Computed values

compound, space group, case, theory, remark, result, measured
NaVO3, Pc, -, HSE06, -, computed least direct gap 2.78 eV, "NaVO3 (C2/c): band gap = 3.1 eV (powder, 295 K, diffuse reflectance)"
Mg2PbP2, P-3m1, -, "r2SCAN, of the electrons alone, at long wavelengths", -, birefringence 0.099; refractive index 3.598, -
LaBiMoO6, Pcca, -, r²SCAN, -, energy of formation -2.4 eV/atom, -
Ti2RuSn, Fm-3m, -, PBE, -, energy of formation -0.2 eV/atom, -
Mg2ZnF6, P321, -, r²SCAN, -, shear modulus 48.4 GPa; Young's modulus 125 GPa, -
CaTe3, P2, without spin polarization, r2SCAN+rVV10, -, density 5.30 g/cm³; cohesive energy 3.34 eV/atom, -
Na3YI6, R3, -, r2SCAN+rVV10, -, energy of formation -1.5 eV/atom, -
Y3In, Pm-3m, -, r²SCAN, -, share of sunlight that a flat surface absorbs 43 %; plasmonic quality −ε1/ε2 at 532 nm 0.36; reflectance at 532 nm 50 %; transmittance of daylight through a film 10 nm thick 38 %; contrast of the reflectance between polarisations at 532 nm 0 points, -
Mo5Si6, I4/mmm, -, r²SCAN, -, density 7.11 g/cm³; energy above competing phases 308 meV/atom; cohesive energy 5.24 eV/atom; states at Fermi level 0.85 per eV per atom, -
CaMg2Cu2, I4/mmm, -, r²SCAN, -, density 3.50 g/cm³; cohesive energy 2.72 eV/atom; states at Fermi level 0.444 per eV per atom, -
Mo2AlB, P63/mmc, -, isotropic Eliashberg theory in PBEsol, -, superconducting temperature by isotropic Eliashberg theory 0.2 K, -
KScTe2, R-3m, -, HSE06, -, net moment 0.0 μB/atom, -
CaHI, P4/nmm, -, r2SCAN+rVV10, -, density 3.97 g/cm³; energy above competing phases -33 meV/atom; cohesive energy 3.31 eV/atom, "density = 3.65 g/cm³ (PbClF type, 298 K)"
BaNiH3, Pm-3m, -, r²SCAN, -, energy of formation -0.4 eV/atom, -
EuBN, Cmcm, -, "r2SCAN, harmonic", -, ratio of the lowest phonon gap's upper edge to its lower (1 if there is no gap) by r2SCAN 1.45; top of the phonon spectrum by r2SCAN 1157 cm⁻¹; lowest optical phonon at Γ (negative if imaginary) by r2SCAN 75 cm⁻¹, -
LaRhIn2, Cmcm, -, r²SCAN, -, "highest vibration at Γ, without the longitudinal shift 157 cm⁻¹; lowest optical vibration 73 cm⁻¹; frequency of La in step with its own copies 97 cm⁻¹", -
Ba6HgSn2, P-62m, -, PBE, -, computed band gap 0.0 eV, -
La5DyAl2, Pmmn, -, r²SCAN, -, density 6.26 g/cm³; energy above competing phases 16 meV/atom; states at Fermi level 1.07 per eV per atom, -
Li2AlB2, R-3m, -, r2SCAN+rVV10, -, net moment 0.0 μB/atom, -
KCuTe, P63/mmc, -, HSE06, -, computed least direct gap 1.65 eV, -
O3-NaTiS2, -, -, r²SCAN, -, density 3.03 g/cm³; energy above competing phases -48 meV/atom; states at Fermi level 0.27 per eV per atom, -
(HF)3(NF3), P1, -, HSE06, -, computed band gap 9.2 eV, -
ZnICl, Cmc21, -, DD-r2SCANH with spin-orbit coupling, -, computed band gap 5.5 eV, -
BaPdH2, P4/mmm, -, PBEsol with the coupling to phonons, -, Sommerfeld coefficient γ 2.72 mJ/(mol K²), -
NaAgF4, I4/mcm, temperature: 300, Boltzmann equation in r2SCAN, -, mean lattice thermal conductivity in r2SCAN at 300 K 1.74 W/(m K), -
KSn2F5, I4/mmm, -, HSE06, -, computed least direct gap 4.36 eV, -
K7SbS6, R3, -, "an independent-particle absorption spectrum (r2SCAN, shifted to HSE06's gap)", -, electronic permittivity by independent particles 3.49; long-wave birefringence by independent particles 0.013; long-wave refractive index by independent particles 1.87; spread of the onset of absorption between polarisations 0.10 eV; computed height of the onset of absorption above the band gap 0.10 eV, -
Cu2Zn2Ge, P-3m1, -, r²SCAN, -, density 7.60 g/cm³; cohesive energy 2.90 eV/atom; states at Fermi level 0.239 per eV per atom, -
Ca2MgNi3N3, P-62m, -, r²SCAN, -, energy of formation -0.5 eV/atom, -
Th3Pd3Hg, R-3, -, PBE, -, volume 24 Å³/atom, -
Na7HgCd, F222, -, r²SCAN, -, density 2.69 g/cm³; energy above competing phases 10 meV/atom; cohesive energy 1.09 eV/atom; states at Fermi level 0.40 per eV per atom, -
TeO2, P-421m, -, r2SCAN+D4, without LO-TO splitting, top optical phonon 789 cm-1, "TeO2 (P43212): highest zone-centre phonon = 786 cm⁻¹ (single crystal, 85 K, Raman scattering)"